Calculated properties

| formula | symmetry | case | theory | remark | result | experiment |
|---|---|---|---|---|---|---|
| ZnAuNiPd | F-43m, No. 216 | - | DFT-PBEsol | - | lattice parameter a 6.029 Å; mass density 12.96 g/cc; average nearest-neighbor distance ⟨dNN⟩ 2.611 Å | - |
| Ti3PbSr2O9 | P4/mmm, No. 123 | at 4 GPa | TPSS | - | conduction-band effective mass 0.60 m_e | - |
| Co3InSnS2 | R-3m | +3% biaxial strain in the (11-20) plane | PET-OMat-S (machine-learned potential) | - | cell volume per atom 16.4 A^3/atom | - |
| SnSi5 | I-4m2, No. 119 | cell parameters taken from GeSi5 | GFN1-xTB (tight binding) | - | Voigt–Reuss–Hill shear modulus 33.26 GPa; Young's modulus (Voigt–Reuss–Hill average) 90.18 GPa; C11 159.4 GPa; C12 64.86 GPa; C13 87.69 GPa; C33 139.0 GPa | - |
| GeSiP2O | Cc, No. 9 | - | DFT-PBEsol | without LO-TO splitting | highest Γ-point phonon frequency 832 1/cm | - |
| AlYSc2N4 | C2/m, No. 12 | - | PET-OMat-S (machine-learned potential) | - | ΔHf -1.59 eV atom⁻¹ | - |
| PtAgCu2 | R-3m | - | EAM (force field) | - | cell volume per atom 13.8 A^3/atom | - |
| Cu4HgS3Se2 | Cm, No. 8 | - | DFT-PBEsol | - | average DOS within approximately ±0.2 eV of the Fermi level 0.764 states/eV per atom | - |
| AlNi3 | Fm-3m, No. 225 | - | PET-OMat-S (machine-learned potential) | - | cell volume per atom 11.3 A^3/atom | - |
| TiHfMoSi6 | P2 | - | DFT (LDA) | - | average DOS within approximately ±0.2 eV of the Fermi level 0.268 states/eV per atom | - |
| GdGa2AlO6 | R3 | +1.5% uniaxial strain along [0001] | r2SCAN+D3(BJ) | - | net magnetization 0.70 μB per atom | - |
| Ca2SeSO6 | Pmn21 | +1.2% biaxial strain in the (001) plane | HSE06@PBE | - | theoretical minimum vertical band gap 5.932 eV | - |
| Cr2ZnO4 | Fd-3m, No. 227 | (001)-plane biaxial strain: -1.2% | rigid-ion Morse (force field) | not the ground state; without LO-TO splitting | highest Γ-point phonon frequency 859 1/cm | unstrained Cr2ZnO4 (cubic spinel, Fd-3m): highest zone-centre phonon = 688 cm⁻¹ (single crystal, 300 K, Raman scattering) |
| Na3SbS3 | R3c, No. 161 | - | HSE06@PBE | - | theoretical minimum vertical band gap 3.477 eV | - |
| 2H-AlAuO2 | - | (0001)-plane biaxial strain: -0.5% | HSE06@PBE | - | theoretical minimum vertical band gap 2.422 eV | - |
| GeBi2SeTe3 | - | sheet | DFT-HSE06 | doubtful | CBM depth below vacuum 4.04 eV | - |
| Te | Pm-3m | started as R-3m | rev-vdW-DF2 | - | average DOS within approximately ±0.4 eV of the Fermi level 0.597 states/eV per atom; energy difference ΔE with respect to the Pm-3m phase 0.00 meV atom⁻¹ | - |
| SnCuAg2 | Pm, No. 6 | (001)-plane biaxial strain: +1.2% | DFT-PBEsol | - | longest Cu–X distance (X = first-shell neighbor) 3.101 Å; perpendicular strain ε⊥ along the (001) normal -1.647 % | - |
| Li2GdIn4 | Pnma | - | PBE+U | - | largest single-site spin moment (m_max) 6.970 μ_B | - |
| ordered Ti3Al0.5In0.5C | Pmma, No. 51 | - | DFT-PBEsol | - | lattice parameter a 5.893 Å; b lattice parameter 4.170 Å; lattice constant c 11.80 Å; mass density 5.188 g/cc; average nearest-neighbor distance ⟨dNN⟩ 2.249 Å; shortest Al–X distance (X in the first shell) 2.888 Å | - |
| Cu2AuCl3 | Cmc2_1, No. 36 | - | SevenNet-0 (machine-learned potential) | doubtful: it relaxed to a cell whose proportions differ from the given one's by over 8% | lowest optical-branch frequency at the BZ center (negative for an imaginary mode) -83.32 1/cm | - |
| GaIn2P2As | P3m1, No. 156 | - | MACE-MPA-0 (machine-learned potential) | - | Voigt–Reuss–Hill shear modulus 27.15 GPa; Young's modulus (Voigt–Reuss–Hill average) 71.21 GPa; C11 103.8 GPa; C12 44.59 GPa; C13 37.81 GPa; C33 118.2 GPa | - |
| Hf2ZrS5Se | P3m1 | - | PBE+D3(BJ) | - | conduction-band effective mass 0.62 m_e | - |
| ordered Cd0.1Zn0.9 | Amm2, No. 38 | ε_biax = +1.5% in the (001) plane, all other strains zero | DFT-r2SCAN | - | average nearest-neighbor distance ⟨dNN⟩ 2.723 Å; shortest Zn–X distance (X in the first shell) 2.703 Å; longest Zn–X distance (X = first-shell neighbor) 3.141 Å | - |